First-principles data

HfSnS2Se2 [P3m1], at 1 GPa
functional: MACE-MPA-0+D3(BJ) (machine-learned potential)
remark: without LO-TO splitting
highest zone-center phonon frequency: 323 cm⁻¹

3C-barium ruthenate, 6 GPa
functional: DFT-PBEsol
net magnetic moment: 0.21 μB per atom
experimental value: BaRuO3 (3C cubic perovskite, Pm-3m) at ambient pressure: saturation moment per atom = 0.16 μB